Calculated properties

Li2AgPd(110) surface (Fm-3m), 4.2 Å thick film / PBE (remark: doubtful) / mean density of states in a window of roughly ±0.2 eV centred on EF: 0.250 states/eV per atom
bcc elemental iron(001) surface, 9.8 Å thick film / optB88-vdW / computed band-gap energy: 0.0 eV; vs expt.: bulk Fe (Im-3m): band gap 0 eV (a metal, no gap)
GaB3N3As (Cm), two-dimensional crystal, 2-layer-thick film / LDA (remark: doubtful) / WF: 3.3 eV
Ti2CrWC4 (R-3m) / PBE / enthalpy of formation: -0.4 eV per atom
Pt2Sn3(0001) surface (P63/mmc), 6.5 Å thick film / PBE (remark: doubtful) / mean density of states in a window of roughly ±0.2 eV centred on EF: 0.448 states/eV per atom
rock-salt lutetium monobismuthide, Hf atom occupying a Lu lattice site, doped with 25% hafnium / PBE / mean density of states in a window of roughly ±0.4 eV centred on EF: 0.328 states/eV per atom
Na2InPb (P63/mmc) / PBE / unit-cell parameter a: 5.373 Å / length of lattice vector c: 10.09 Å / volumetric mass density: 4.847 g/cm^3 / ⟨dNN⟩: 3.215 Å / average distance between In and its 3 nearest neighbours: 3.102 Å
ditantalum pentoxide (Pbam) / PBEsol / unit-cell parameter a: 5.690 Å / cell parameter along the b axis: 11.99 Å / length of lattice vector c: 3.566 Å
TiMoS4 (P-6m2), In atom occupying a Mo lattice site, substitution level 1/4 / PBE / mean density of states in a window of roughly ±0.4 eV centred on EF: 0.531 states/eV per atom
tetragonal zircon bismuth vanadium tetraoxide(110) surface, 10.5 Å thick film / vdW-DF (remark: doubtful: it includes the strain energy of another functional's geometry) / surface energy σ: 0.7 J m-2
Ga3Al3AsP5 (Cm) / PBEsol (remark: doubtful) / conduction-band effective mass: 0.35 m_0
In2AlAs3 (I-4m2), (100) surface, 4.2 Å film / PBEsol / VBM depth below vacuum: 5.2 eV
zinc-blende InAs (F-43m), neutral As vacancy, 32-atom cell, In-rich / r2SCAN (remark: doubtful: it includes the strain energy of another functional's geometry) / energy of formation: 2.5 eV
Fe4Ni3 (C2/m) / EAM (force field) / volume per atom: 11 Å^3/atom
PdIn2, (010)-oriented slab, approximately 7 Å in thickness, {100}-oriented in the parent tetragonal frame, gallium in place of the outermost indium / PBEsol (remark: doubtful) / mean density of states in a window of roughly ±0.2 eV centred on EF: 0.381 states/eV per atom
Ni2Ag3(100) surface (C2/m), 7.6 Å thick film / PBEsol / ⟨dNN⟩: 2.571 Å / film thickness t from the outermost nuclear positions: 6.290 Å / minimum interatomic distance: 2.498 Å
Sc2GaN3 (P-3m1), Cd atom occupying a Ga lattice site, substitution level 1/4 / HSE06 / computed max. energy gap near EF: 1.696 eV / computed energy gap between occupied and unoccupied states: 0.000 eV
2H-LiNbS2(10-10) surface, 14.4 Å thick film / PBE / VBM depth below vacuum: 4.5 eV
FeNiB(110) surface (Fmmm), 5.3 Å thick film / LDA (remark: doubtful: it includes the strain energy of another functional's geometry) / surface energy σ: 3.0 J m-2
NbAsP (C2/m) / PET-OMAD-S (machine-learned potential) / volume per atom: 17 Å^3/atom
BaSi (Cmcm), (001) surface, 4.1 Å film / MACE-MPA-0 (machine-learned potential) / surface energy σ: 0.4 J m-2
Al4SbAs2P (P-42m) / WC / max. Γ phonon freq. (computed cell): 391.5 cm⁻¹ / energy relative to the composition-weighted average of Al4As3P and Al4Sb3P in their P-43m forms: 20.86 meV atom⁻¹
barite-type barium selenate(100) surface, 13.7 Å thick film / PBE / surface energy σ: 0.4 J m-2
SnGeO4 (Cmmm) / r2SCAN (remark: doubtful: it includes the strain energy of another functional's geometry) / enthalpy of formation: -1.9 eV per atom